Calculated properties

Crystal; Symmetry; expt.; Theory; Volume [Å³/atom]
Cu2MgV2O8; C2/m; Cu2MgV2O8 (P21/c): volume 11.92 Å³/atom (diffraction); DFT (r2SCAN); 11.2